Computed values

Ba6Mo3O14 (barium molybdenum oxide) (P3) by r²SCAN+U → magnetization M 0.0 μB per atom
ScFeGa2 (Pnma) by r²SCAN → mean atomic volume 16 A^3/atom
Ba2IrO3 (barium iridium oxide) (Immm) by r²SCAN → ⟨V_Bader⟩(Ba) 23.2 Å^3, ⟨V_Bader⟩(Ir) 19.0 Å^3, ⟨V_Bader⟩(O) 13.1 Å^3
LiAg2AlF6 (lithium silver aluminum fluoride) (Fm-3m) by HSE06 → calculated E_g^dir 4.85 eV, calculated band gap including spin-orbit coupling 4.17 eV, calculated lowest direct bandgap including spin-orbit interaction 4.69 eV
Ba2Pt6ZnGe (barium platinum zinc germanide) (C2/m) by r²SCAN → elastic modulus c46 -9.2 GPa
Pd6PtAu5 (Cmmm) by r²SCAN → heat of formation -0.1 eV per atom
intermetallic Sr3Ni2Ga3 (Cmcm) by r²SCAN → electron occupation of the 3d subshell per nickel atom 9.0, E_F-referenced center of mass of the occupied Ni 3d partial DOS -1.65 eV, electron occupation of the 4s subshell per gallium atom 1.5, E_F-referenced center of mass of the occupied Ga 4s partial DOS -6.08 eV, electron occupation of the 4p subshell per gallium atom 2.7, E_F-referenced center of mass of the occupied Ga 4p partial DOS -1.93 eV
LaAg5Al7 (Imm2) by r²SCAN → V_zz(La) -1.92 ×10²¹ V/m², electric field gradient asymmetry η at the lanthanum nucleus 0.19, La quadrupolar coupling constant C_Q (absolute value) 9.56 MHz, highest NQR transition frequency for La 2.04 MHz
intermetallic Nb6RhPt (Pm-3) by r²SCAN → CIELAB lightness L* 85, CIE 1976 a* coordinate -3, b* value 0.00, colour coordinate C* (CIELAB) 3
Ba2CaPd3Sb4 (barium calcium palladium antimonide) (P-4m2) by r²SCAN+rVV10 → average Ba Bader charge 1.29 e, average Ca Bader charge 1.34 e, average Pd Bader charge -0.66 e, average Sb Bader charge -0.48 e
Sr2SnSbAs (P2_1/m) by r²SCAN+rVV10 → heat of formation -0.9 eV per atom
intermetallic SrIrGa3Al (Pmma) by r²SCAN → spectral reflectance R(λ) at 450 nm 56 %, spectral reflectance R(λ) at 550 nm 54 %, spectral reflectance R(λ) at 633 nm 56 %, spectral reflectance R(λ) at 650 nm 57 %
FeAuF6 (iron gold fluoride) (R-3) by r²SCAN+U → magnetization M 0.4 μB per atom
intermetallic La2In2Sn (C2/m) by r²SCAN → average La Bader charge 1.34 e, average In Bader charge -0.85 e, average Sn Bader charge -0.97 e
Hg2(H4TeO6)(H6TeO6)·2H2O (P-1) by r²SCAN+rVV10 → average Hg Bader charge 0.66 e, average H Bader charge 0.64 e, average Te Bader charge 3.47 e, average O Bader charge -1.23 e
Cs2MgSiS4 (Fddd) by r²SCAN+rVV10 → electron occupation of the 5p subshell per cesium atom 6.0, occupied Cs 5p band centre relative to the VBM -7.76 eV, electron occupation of the 3p subshell per silicon atom 2.3, electron occupation of the 3p subshell per sulfur atom 5.0, occupied S 3p band centre relative to the VBM -1.70 eV
Sr3AuGa3Ge2 (strontium gold gallium germanide) (P-62m) by r²SCAN → absorptive part of the interband relative permittivity at 0.5 eV 11, absorptive part of the interband relative permittivity at 0.75 eV 17, absorptive part of the interband relative permittivity at 1 eV 23, absorptive part of the interband relative permittivity at 1.25 eV 42, absorptive part of the interband relative permittivity at 1.5 eV 34, absorptive part of the interband relative permittivity at 2 eV 32
Sr2Zn5Ga3 (P-4m2) by r²SCAN → ⟨V_Bader⟩(Sr) 19.1 Å^3, ⟨V_Bader⟩(Zn) 19.6 Å^3, ⟨V_Bader⟩(Ga) 21.8 Å^3
intermetallic FeRhCu2 (I-4m2) by r²SCAN → spontaneous magnetization 0.93 T, spin polarization ratio at the Fermi level -39 %
C20H20CoN2O8 (P-1) by r²SCAN+rVV10 → bulk/shear modulus ratio 2.36, longitudinal sound velocity 4.62 km/s, transverse speed of sound 2.40 km/s, mean acoustic wave velocity 2.69 km/s, characteristic Debye temperature Θ 390 K, theoretical minimum κ_L 1.2 W/(m K)
LiMnSc4S8 (lithium manganese scandium sulfide) (Cm) by r²SCAN → heat of formation -1.8 eV per atom
C6H8ClNO2 (P-1) by r²SCAN+rVV10 → mean atomic volume 9 A^3/atom [experimental value: volume 9.67 Å³/atom (200 K, diffraction)]
Ti6Sn2P (titanium tin phosphide) (P-62m) by r²SCAN → real part of the dielectric constant at a wavelength of 633 nm -3.5, imaginary part of the relative permittivity at 633 nm 15
intermetallic Y2FeSn4 (Amm2) by r²SCAN → bulk modulus K 67 GPa